Q: What does r²SCAN-L give for CoRhNi₄Al₈ (space group P2/m, no. 10)?
A: The calculated band gap is 0.00 eV.

Q: What does HISS give for a (100) slab of Fe₂CoPt (space group I4̄m2, no. 119) (3.6 Å thick film)?
A: The calculated band gap is 0.00 eV.

Task: estimate the SOGGA result for a (100) slab of DyRuAsO (space group P4/nmm, no. 129) (4.0 Å thick film).
Answer: calculated band gap 0.00 eV

Task: estimate the hybrid DFT (HSE06) result for a (101) slab of AgBiOSe (space group P4/nmm, no. 129) (7.3 Å thick film).
Answer: calculated band gap 1.05 eV
Experiment gives bulk AgBiOSe (P4/nmm) a band gap of 0.96 eV (powder, optical characterization).

Task: estimate the TPSS result for Ag₃Al₂GaS₆ (space group P31m, no. 157) (remark: doubtful: this method may have relaxed the cell to another structure than the given one).
Answer: calculated band gap 1.38 eV

Task: estimate the DFT (r2SCAN) result for a (001) thin film of Ta₄NbC₅ (≈9-Å-thick layer).
Answer: calculated band gap 0.00 eV

Task: estimate the hybrid DFT (HSE06) result for DyAl₃ (space group Pm3̄m, no. 221).
Answer: calculated band gap 0.00 eV

Q: What does hybrid DFT (HSE06) give for a (001) slab of Rh₅Ni₄ (space group I4/mmm, no. 139) (5.5 Å thick film)?
A: The calculated band gap is 0.00 eV.

Q: What does r²SCAN+D3(BJ) give for the (100) surface of Au3InSb2 (space group I4/mmm) (7.9 Å film)?
A: The calculated band gap is 0.00 eV.

Task: estimate the BEEF-vdW result for a (100) slab of CaNiAsN (space group P4/nmm, no. 129) (7.3 Å thick film).
Answer: calculated band gap 0.00 eV

Task: estimate the HSE12 result for a (112̄0) slab of Fe₃Ga₂ (space group R3̄m, no. 166) (4.0 Å thick film).
Answer: calculated band gap 0.00 eV

Task: estimate the SOGGA result for a (010) slab of CsNa₂F₃ (space group Immm, no. 71) (4.6 Å thick film).
Answer: calculated band gap 5.18 eV

Task: estimate the DFT (PBEsol) result for a (100) slab of Sc₂MoSi₂ (space group P4/mbm, no. 127) (6.7 Å thick film).
Answer: calculated band gap 0.00 eV

Q: What does DFT (PBEsol) give for a (110) slab of TiMnRhGe (space group F4̄3m, no. 216) (10.5 Å thick film)?
A: The calculated band gap is 0.00 eV.

Task: estimate the HISS result for Hf₅Ru₄Ni (space group P4/mmm, no. 123).
Answer: calculated band gap 0.00 eV

Task: estimate the hybrid DFT (HSE06) result for a (101̄0) slab of Hf₆GaP₂ (space group P6̄2m, no. 189) (12.3 Å thick film).
Answer: calculated band gap 0.00 eV

Q: What does DFT (LDA) give for a sheet of Hf4S5SeTe2 (space group Pm) (1 layer)?
A: The calculated band gap is 0.00 eV.

Q: What does DFT (r2SCAN) give for a (110) thin film of BaInTaO₅ (~11 Å thick, indexed on the ordered crystal's axes, outermost Ba replaced by Ra)?
A: The calculated band gap is 3.10 eV.

Task: estimate the HISS result for a 2D slab of Pd₂SeS₃ (space group Pc, no. 7) (layer number N = 1).
Answer: calculated band gap 2.28 eV

Task: estimate the vdW-DF3-opt2 result for MoRu3Al2 (space group P4/mmm).
Answer: calculated band gap 0.00 eV

Q: What does r²SCAN+SOC give for the (110) surface of MgY2Ag (space group P4/mmm) (13.0 Å film)?
A: The calculated band gap is 0.00 eV.

Task: estimate the DFT (PBEsol) result for the (100) surface of W3Mo (space group I4/mmm) (6.7 Å film).
Answer: calculated band gap 0.00 eV

Q: What does GW (G₀W₀@r²SCAN) give for ZrSn3O8 (space group Immm)?
A: The calculated band gap is 3.82 eV.

Task: estimate the v2-sregTM result for Fe₅Ir₇ (space group Cmmm, no. 65) (remark: not the ground state).
Answer: calculated band gap 0.00 eV